Computed values

At the PBE+D3(BJ) level, a bromine substitutional on sulfur in Janus SnSSe (on 1 of 9 sublattice sites) shows a calculated maximum gap around the Fermi energy of 0.773 eV and a calculated E_LUMO − E_HOMO of 0.000 eV. In the lab, SnSSe (alloy, P-3m1) shows a band gap of 1.59 eV (nanostructure, diffuse reflectance).
According to DFT-LDA, As substituting for S (next to 3 Mo) in NbMoS2Se2 (P3m1) (under -0.8% of biaxial strain in the (0001) plane, 1 in 8) (remark: doubtful: it includes the strain energy of another functional's geometry) has a substitutional energy of 2.1 eV.
According to DFT-LDA, the (010) surface of Pb4SnS5 (Immm) (11.6 Å film) has a surface energy of 0.3 J/m2.
At the r2SCAN meta-GGA level, Sn4Ge3 (001) (#12) (12.3 Å thick film) shows an electron work function of 4.3 eV.
At the DFT-LDA level, the (11-20) surface of Pb2SnCd2S5 (R3m) (4.0 Å film) shows an electron affinity of 3.5 eV.
According to PBE+D3(BJ), ordered In0.5Al0.5Se0.5Te0.5 (#6) has a maximum zone-centre phonon frequency ω_max of the modelled cell of 347.4 1/cm and a harmonic mean of the directional hole effective masses of 0.205 mₑ.
According to PET-OMAD-S (machine-learned potential), the (100) surface of Au3CuSn4 (C2/m) (5.4 Å film) has a surface energy of 1.0 J/m2.
At the DFT (PBEsol) level, a (010) film of HfSnO4 (about 7 Å thick ({100} on the underlying tetragonal axes), with Se for the outermost O) shows a nearest-neighbor distance averaged over all atoms of 2.144 Å, a thickness t measured between outermost atomic centres of 8.561 Å and a separation between a replacement atom and the closest atom in the rest of the thin film of 2.486 Å.
According to SevenNet-0 (machine-learned potential), Ba2FeTaO6 (barium iron tantalate) (#123) has an elastic stiffness constant C44 of 86.33 GPa.
According to DFT (PBE), ordered Ge0.5Si0.5O2 (#20) has a heat of formation of -2.1 eV/atom.
According to PET-OMat-S (machine-learned potential), the (10-10) surface of RuAl2 (P-3m1) (19.8 Å film) has a surface energy of 1.5 J/m2.
According to PET-MAD-S 1.6 (machine-learned potential), ordered NiGa0.5Al0.5 (110) (#225) (8.1 Å thick film) has a surface energy of 1.4 J/m2.